Q: What does PBEsol give for FeCoB2 (I-4m2, tetragonal) (uniaxial strain ε = +1% along [100])?
A: The cell volume per atom is 8 Å³ per atom.

Experimentally, Ta2O5 (Pmmm) has a volume of 12.73 Å³/atom (diffraction).
Task: estimate the r²SCAN result for Ta2O5 (Cm, monoclinic).
Answer: cell volume per atom 13 Å³ per atom

Task: estimate the PBE result for ZnHfO3 (Cm, monoclinic).
Answer: cell volume per atom 13 Å³ per atom

Q: What does PBE give for AuCu2Sn (Amm2, orthorhombic)?
A: The cell volume per atom is 17 Å³ per atom.

Q: What does r²SCAN+D3(BJ) give for Sn5MgO6 (P4mm, tetragonal) (under 8 GPa)?
A: The cell volume per atom is 15 Å³ per atom.

Task: estimate the SevenNet-0+D3(BJ) (machine-learned potential) result for gamma-InSe (R3m, rhombohedral) (uniaxial strain ε = -3% along [0001]).
Answer: cell volume per atom 29 Å³ per atom

Task: estimate the r²SCAN result for GeSi2O6 (C222) (+2.4% biaxial strain in the (100) plane).
Answer: cell volume per atom 15 Å³ per atom

Task: estimate the MACE-MPA-0 (machine-learned potential) result for TiNbN2 (Imma, orthorhombic).
Answer: cell volume per atom 10 Å³ per atom

Q: What does MACE-MPA-0 (machine-learned potential) give for Co5Ag2Cu (P3m1, trigonal) (under biaxial strain of -1.5% in the (0001) plane)?
A: The cell volume per atom is 13 Å³ per atom.

Q: What does PBE+D3(BJ) give for Sc3B5Sb8 (P3m1)?
A: The cell volume per atom is 20 Å³ per atom.

Task: estimate the optB88-vdW result for WMoTe4 (P-6m2, hexagonal).
Answer: cell volume per atom 27 Å³ per atom

Q: What does GFN1-xTB (tight binding) give for Co3NiSi8 (C2/m, monoclinic) (under biaxial strain of -0.5% in the (001) plane)?
A: The cell volume per atom is 14 Å³ per atom.